{"compound": "tetragonal intermetallic Li2SrGa2", "space_group": "I4/mmm", "method": "SCAN", "formation energy per atom [eV atom⁻¹]": -0.3}
{"compound": "trigonal AsSbNP", "space_group": "P3m1", "method": "PBE+D3(BJ)", "formation energy per atom [eV atom⁻¹]": 0.6}
{"compound": "trigonal ordered TiS0.5Se1.5", "space_group": "P3m1", "method": "PBE+D3(BJ)", "formation energy per atom [eV atom⁻¹]": -1.2}
{"compound": "tetragonal KIF4", "space_group": "I4/mcm", "method": "PET-MAD-S 1.6 (machine-learned potential)", "formation energy per atom [eV atom⁻¹]": -2.1}
{"compound": "tetragonal MoGeNi", "space_group": "I4mm", "method": "LAK", "remark": "doubtful: it includes the strain energy of another functional's geometry", "formation energy per atom [eV atom⁻¹]": 0.2}
{"compound": "hexagonal lithium boride (LiB)", "space_group": "P63/mmc", "method": "PBEsol", "formation energy per atom [eV atom⁻¹]": -0.1}
{"compound": "Ni3Au2Ag3Sn4", "space_group": "P2/m", "method": "PBE", "formation energy per atom [eV atom⁻¹]": 0.0}
{"compound": "tetragonal ordered Sn0.5Ge0.5C7", "space_group": "P-42m", "method": "PET-OMat-S (machine-learned potential)", "formation energy per atom [eV atom⁻¹]": 1.0}
{"compound": "trigonal magnesium cadmium zinc oxide (MgCdZn2O4)", "space_group": "P3m1", "method": "PBE", "formation energy per atom [eV atom⁻¹]": -1.6}
{"compound": "orthorhombic MgAu2SiS4", "space_group": "Pmn21", "method": "PET-OMat-S (machine-learned potential)", "formation energy per atom [eV atom⁻¹]": -0.6}
{"compound": "cubic platinum arsenide (PtAs2)", "space_group": "Pa-3", "method": "PBE", "formation energy per atom [eV atom⁻¹]": -0.5, "experiment": "formation enthalpy -176 kJ/mol, or -0.607 eV per atom (give or take 0.051, at 298 K, from decomposition pressures by torsion effusion)"}
{"compound": "orthorhombic intermetallic Pd2MnPt3Ni2", "space_group": "Cmmm", "method": "r2SCAN", "remark": "doubtful: it includes the strain energy of another functional's geometry", "formation energy per atom [eV atom⁻¹]": -0.2}
{"compound": "orthorhombic Tl3B2Ta2NbO12", "space_group": "Amm2", "method": "PBEsol", "formation energy per atom [eV atom⁻¹]": -2.3}
{"compound": "orthorhombic GeF2", "space_group": "P212121", "method": "PBEsol", "formation energy per atom [eV atom⁻¹]": -2.1, "experiment": "formation enthalpy -157.3 kcal/mol, or -2.274 eV/atom (single crystal, 298 K, fluorine bomb calorimetry)"}
{"compound": "rhombohedral Zr5C2N3", "space_group": "R-3m", "method": "vdW-DF-C09", "formation energy per atom [eV atom⁻¹]": -1.8}
{"compound": "Mo2NiB", "space_group": "I-4", "method": "PBE", "formation energy per atom [eV atom⁻¹]": -0.2}
{"compound": "monoclinic indium gallium aluminum arsenide (InGa2AlAs4)", "space_group": "Cm", "method": "LDA", "formation energy per atom [eV atom⁻¹]": -0.3}
{"compound": "ZrGe2SiO8", "space_group": "Pmmm", "method": "PBE", "formation energy per atom [eV atom⁻¹]": -2.1}
{"compound": "SnPtS4", "space_group": "P2/m", "method": "LDA", "remark": "doubtful: it includes the strain energy of another functional's geometry", "formation energy per atom [eV atom⁻¹]": -0.5}
{"compound": "rhombohedral AgNO3", "space_group": "R-3c", "method": "PBEsol", "formation energy per atom [eV atom⁻¹]": 1.2, "experiment": "AgNO3 (Pbca): formation enthalpy -124 kJ/mol (298 K)"}
{"compound": "trigonal Zn2Cd2Se3Te", "space_group": "P3m1", "method": "SevenNet-0 (machine-learned potential)", "formation energy per atom [eV atom⁻¹]": -0.6}
{"compound": "cubic Hg3NF3", "space_group": "Pm-3m", "method": "PBE", "formation energy per atom [eV atom⁻¹]": -0.5}
{"compound": "cubic ordered Mg0.5Hg0.5Te", "space_group": "Fd-3m", "method": "r2SCAN", "formation energy per atom [eV atom⁻¹]": -0.4}
{"compound": "monoclinic GeCSe4", "space_group": "Cc", "method": "MACE-MPA-0 (machine-learned potential)", "formation energy per atom [eV atom⁻¹]": 0.3}
{"compound": "Ba2BiPbO6", "space_group": "C2/m", "method": "revPBE", "formation energy per atom [eV atom⁻¹]": -1.6}
{"compound": "CsIF2", "space_group": "R-3m", "method": "PBEsol", "formation energy per atom [eV atom⁻¹]": -1.9}
{"compound": "Sr2RuSnO6", "space_group": "P4/mmm", "method": "PBEsol", "formation energy per atom [eV atom⁻¹]": -2.1}
{"compound": "monoclinic lead bismuth telluride (Pb2Bi2Te5)", "space_group": "Cm", "method": "SevenNet-l3i5 (machine-learned potential)", "formation energy per atom [eV atom⁻¹]": -0.3, "experiment": "Pb2Bi2Te5 (P-3m1): formation enthalpy -225 kJ/mol"}
{"compound": "monoclinic Ga2AlAs2Sb", "space_group": "Cm", "method": "PBE+D3", "remark": "doubtful: it includes the strain energy of another functional's geometry", "formation energy per atom [eV atom⁻¹]": -0.3}
{"compound": "tetragonal ordered Cd0.5Zn0.5O", "space_group": "P-4m2", "method": "PBE", "formation energy per atom [eV atom⁻¹]": -1.2}
{"compound": "BaTeSe", "space_group": "Fmmm", "method": "PET-OMat-S (machine-learned potential)", "formation energy per atom [eV atom⁻¹]": -1.3}
{"compound": "tetragonal lead bismuth vanadium oxide (Pb2BiVO6)", "space_group": "P4/mmm", "method": "PBE", "remark": "not the ground state; doubtful: it includes the strain energy of another functional's geometry", "formation energy per atom [eV atom⁻¹]": -1.3}